Q: What does SG4 give for tetragonal La3O4I (space group P4/mmm) (same cell size and shape as La3O4At)?
A: The theoretical smallest direct gap is 2.921 eV.

Experiment gives Y2O3 (Ia-3) at ambient pressure a band gap of 5.6 eV (approximate value).
Q: What does HSE06 give for Y2O3 (space group Pbcn) (at 15 GPa)?
A: The theoretical smallest direct gap is 6.107 eV.

Task: estimate the r²SCAN result for trigonal Zn3HgMg2Se6 (space group P3m1).
Answer: theoretical smallest direct gap 0.949 eV

Task: estimate the HSE12s result for tetragonal TiSiO4 (space group I-4).
Answer: theoretical smallest direct gap 6.536 eV

Task: estimate the HSE06 result for RbLiI2 (space group Cmcm).
Answer: theoretical smallest direct gap 4.803 eV, hole mass (harmonic mean over directions) 0.995 m_e, shear modulus (Hill average) 4.74 GPa, Young's modulus (Hill average) 12.53 GPa, Poisson's ratio (Hill average) 0.322 and longitudinal speed of sound in a polycrystal 2.257 km/s

Q: What does HSE06 give for monoclinic VAg2PO6 (space group C2/m) (+2% biaxial strain parallel to (010))?
A: The theoretical smallest direct gap is 3.476 eV.

Q: What does SOGGA give for tetragonal Zn2HgCdSe4 (space group P-42m) (same cell size and shape as CdHgZn2S4)?
A: The theoretical smallest direct gap is 0.670 eV.

Q: What does r2SCAN+D4 give for trigonal Ga3InP2As2 (space group P3m1)?
A: The theoretical smallest direct gap is 1.003 eV.

Task: estimate the HISS result for tetragonal MgNaAsO4 (space group I-4) (at 20 GPa).
Answer: theoretical smallest direct gap 7.266 eV

Q: What does LDA give for orthorhombic B2NP (space group Pmc2_1)?
A: The theoretical smallest direct gap is 0.922 eV.

Q: What does GW (G0W0@HSE06) give for hexagonal ordered Si0.5Ge0.5 (space group P6_3mc)?
A: The theoretical smallest direct gap is 1.612 eV.

Q: What does DD-RSH-CAM give for orthorhombic GaRhS (space group Pmn2_1)?
A: The theoretical smallest direct gap is 0.751 eV.

In experiments on TeBiI (P-3m1), the band gap is 0.38 eV.
Q: What does HSE06+D3(BJ) give for trigonal TeBiI (space group P3m1)?
A: The theoretical smallest direct gap is 1.744 eV.

Task: estimate the HSE06 result for rhombohedral GaAlBaB2O7 (space group R3).
Answer: theoretical smallest direct gap 6.153 eV

Experiment gives CdSe (P63mc) a band gap of 1.74 eV (300 K).
Task: estimate the r2SCANh result for wurtzite CdSe (space group P6_3mc).
Answer: theoretical smallest direct gap 1.633 eV

Q: What does WC give for NaLaTe2 (space group R-3m)?
A: The theoretical smallest direct gap is 2.115 eV.

Task: estimate the HSE06 result for trigonal In3Na3SeS5 (space group P31m) (at 2 GPa).
Answer: theoretical smallest direct gap 3.029 eV

Task: estimate the HSE06 result for trigonal Ca2GeTe3 (space group P-3m1).
Answer: theoretical smallest direct gap 2.135 eV

Task: estimate the WC result for tetragonal GaBP2 (space group P-4m2) (+1% uniaxial strain parallel to [001]) (remark: doubtful: the gap is so narrow that the bands may be crossed or inverted).
Answer: theoretical smallest direct gap 0.648 eV

Q: What does SCAN+rVV10 give for BAlAs2 (space group Pmm2) (+1.5% biaxial strain in the (001) plane)?
A: The theoretical smallest direct gap is 0.469 eV.

Q: What does optPBE-vdW give for tetragonal Au2MgSe4 (space group I4_1/a)?
A: The theoretical smallest direct gap is 0.457 eV.

Q: What does HSE06 give for cubic CuSc5S8 (space group F-43m)?
A: The theoretical smallest direct gap is 2.120 eV.

Task: estimate the HSE06 result for orthorhombic Ag2GeTe3 (space group Cmc2_1) (same cell size and shape as Ag2SiTe3).
Answer: theoretical smallest direct gap 0.763 eV

Task: estimate the GW (G0W0@r2SCAN) result for rhombohedral Na3SbTe3 (space group R3m).
Answer: theoretical smallest direct gap 1.599 eV

Task: estimate the HSE06 result for orthorhombic Pb3O4 (space group Pbam) (+4.5% uniaxial strain parallel to [010]).
Answer: theoretical smallest direct gap 2.543 eV

Q: What does HSE06 give for tetragonal Al2InScN4 (space group P-4m2) (-1.2% biaxial strain parallel to (100))?
A: The theoretical smallest direct gap is 3.218 eV.

Task: estimate the LMBJ result for rhombohedral HgMgLi2N2 (space group R3m).
Answer: theoretical smallest direct gap 0.371 eV

Q: What does B3LYP give for tetragonal In5P2As2Sb (space group I-4m2)?
A: The theoretical smallest direct gap is 0.628 eV.

Task: estimate the HSE06 result for orthorhombic ordered Ge0.25Si0.75 (space group Cmcm) (-0.75% biaxial strain parallel to (001)).
Answer: theoretical smallest direct gap 1.158 eV

In experiments on LaOBr (P4/nmm), the optical gap is 5.35 eV (powder, diffuse reflectance edge).
Task: estimate the M06-2X result for tetragonal LaOBr (space group P4/nmm).
Answer: theoretical smallest direct gap 8.021 eV

Task: estimate the GW (G0W0@HSE06) result for tetragonal NbCuNa2S4 (space group I-42m).
Answer: theoretical smallest direct gap 2.540 eV

Task: estimate the HSE06 result for Cd2Pb2SnS5 (space group R3m).
Answer: theoretical smallest direct gap 1.083 eV